Within r2SCAN, CaB2H8 (space group C222) is found to have a volume of 8.0 Å3/atom.
BaPtAs2O5 (space group Pnma) was studied in r2SCAN, where its volume equals 17.2 Å3/atom.
Within r2SCAN+rVV10, SnSiF (space group P-1) is found to have a mass density of 4.18 g/cm3, an energy relative to competing phases of 95 meV atom⁻¹, a cohesive energy Ec of 4.38 eV per atom and a D(EF) of 0.10 per eV per atom.
V3(PO4)2 (vanadium(II) phosphate) (space group C2/m) was studied in r2SCAN+U, where its bulk modulus B0 equals 154 GPa.
Within r2SCAN, the (001) facet of Ta2TcC2 (space group P4/nmm) is found to have a vacuum work function of 2.83 eV.
chalcopyrite MgGeSb2 was studied in r2SCAN, where its energy of the α-NaFeO2-type polymorph relative to this structure equals 168 meV atom⁻¹.
Ni7IrTa4Te8 (space group Cm) was studied in r2SCAN+rVV10, where its mass density equals 9.76 g/cm3, its cohesive energy Ec equals 5.16 eV per atom and its D(EF) equals 0.491 per eV per atom.
Ba2Mn2Ni8Be5SiAs4 (space group I4/mmm) was studied in r2SCAN (remark: the magnetic order is undecided), where its net magnetic moment μ equals 0.07 μB/atom.
Within r2SCAN+rVV10, Be2CON2 (space group Pnma) is found to have a volume of 8.9 Å3/atom.
GeO (germanous oxide) (space group P21/c) was studied in r2SCAN+rVV10, where its volume equals 15.3 Å3/atom.
Fe3Co4Sn (space group P4/mmm) was studied in r2SCAN, where its net magnetic moment μ equals 1.97 μB/atom.
Within r2SCAN+rVV10, MgNi2Bi (space group P-3) (remark: the magnetic order is undecided) is found to have a net magnetic moment μ of 0.19 μB/atom.
MgFeIn4O8 (space group P2221) was studied in r2SCAN+U, where its bulk modulus B0 equals 158 GPa.
Ti2VSiP5 (space group Pnma) was studied in r2SCAN+rVV10, where its ΔEf equals -0.81 eV per atom.
Within r2SCAN+U, NiRuSbO6 (space group Cmmm) is found to have a ΔEf of -1.39 eV per atom.
The (331) facet of Sc2PtAl (space group Fm-3m) was studied in r2SCAN, where its surface energy equals 1.23 J m-2.
Experimentally, GeBr4 (P21/c) has a volume of 34.68 Å³/atom (93 K, diffraction). GeBr4 (tetrabromogermane) (space group P-1) (no spin) was studied in r2SCAN+rVV10, where its volume equals 33.5 Å3/atom.
Within r2SCAN, Ti4Cu8Al3Sn (space group Pm-3m) is found to have a net magnetic moment μ of 0.00 μB/atom.
WRh3As5 (space group P21) was studied in r2SCAN+rVV10, where its mass density equals 9.79 g/cm3, its energy relative to competing phases equals 112 meV atom⁻¹, its cohesive energy Ec equals 4.97 eV per atom and its D(EF) equals 0.32 per eV per atom.
NaSrSb (space group F-43m) was studied in r2SCAN, where its mass density equals 3.47 g/cm3, its energy relative to competing phases equals 51 meV atom⁻¹ and its cohesive energy Ec equals 2.79 eV per atom.
Within r2SCAN, AuGeN (space group R-3m) is found to have a mass density of 10.76 g/cm3, an energy relative to competing phases of 127 meV atom⁻¹ and a cohesive energy Ec of 4.00 eV per atom.
Mn2Ti3N5 (space group I4/mmm) was studied in r2SCAN, where its volume equals 9.4 Å3/atom.
Sr3Y2P4 (space group Pmc21) was studied in r2SCAN, where its mass density equals 3.85 g/cm3, its energy relative to competing phases equals 35 meV atom⁻¹, its cohesive energy Ec equals 4.52 eV per atom and its D(EF) equals 0.06 per eV per atom.
LiNbO3-type magnesium titanium trioxide was studied in r2SCAN, where its net magnetic moment μ equals 0.00 μB/atom.